Simulation summary

When monoclinic Mn₃CoFe₂ (P2/m, no. 10) (at 4 GPa) is calculated with HSE12s, the density of states within about 0.4 eV of the Fermi level is 0.325 states/eV per atom and the largest spin moment on one atom is 3.850 μB.
When cubic GaAl₃Hg₄Co₄Rh₄ (P-43m, no. 215) is calculated with SCAN+rVV10, the density of states within about 0.4 eV of the Fermi level is 0.471 states/eV per atom, the spin polarisation near the Fermi level is -13.91 % and the largest spin moment on one atom is 1.648 μB.
When tetragonal ZrGe₅P₈ (I-4, no. 82) is calculated with revTPSS, the density of states within about 0.4 eV of the Fermi level is 0.260 states/eV per atom.
We ran LDA on Mn3Rh (P-4m2) and found that its density of states within about 0.4 eV of the Fermi level is 1.213 states/eV per atom and its largest spin moment on one atom is 1.502 μB. In experiments on Mn3Rh (Pm-3m), the ordered moment is 3.6 μB (for Mn, 77 K, neutron powder diffraction).
We ran LDA on orthorhombic In₅Ag₈Ni (Amm2, no. 38) (at 5 GPa) and found that its density of states within about 0.4 eV of the Fermi level is 0.329 states/eV per atom.
We ran OFR2 on ScAuGa (P-6m2) and found that its density of states within about 0.4 eV of the Fermi level is 0.443 states/eV per atom.
When cubic GaSb (Pa-3, no. 205) is calculated with HSE06, the density of states within about 0.4 eV of the Fermi level is 0.074 states/eV per atom.
We ran vdW-DF3-opt1 on orthorhombic Ni₄Ti₃Ge₄ (Immm, no. 71) (-0.5% biaxial strain in the (001) plane) and found that its density of states within about 0.4 eV of the Fermi level is 0.603 states/eV per atom, its energy relative to the unstrained cell is 0.848 meV/atom and its mean in-plane stress, positive in tension is -1.657 GPa.
We ran HSE06 on orthorhombic PbAlFe₁₄ (Cmmm, no. 65) (on the lattice of Fe14AlGe) and found that its density of states within about 0.4 eV of the Fermi level is 0.393 states/eV per atom, its spin polarisation near the Fermi level is -45.89 % and its largest spin moment on one atom is 3.058 μB.
When AuCu3-type Al₃Pu is calculated with r2SCAN, the density of states within about 0.4 eV of the Fermi level is 0.913 states/eV per atom and the largest spin moment on one atom is 5.199 μB.
When hexagonal In₂Pt₃ (P6₃/mmc, no. 194) (-3% uniaxial strain along [1-100]) is calculated with PBEsol (remark: doubtful), the density of states within about 0.4 eV of the Fermi level is 0.220 states/eV per atom.
When C4H6Se4 (P21/c) is calculated with rVV10, the density of states within about 0.4 eV of the Fermi level is 0.163 states/eV per atom and the Poisson's ratio (Hill average) is 0.314.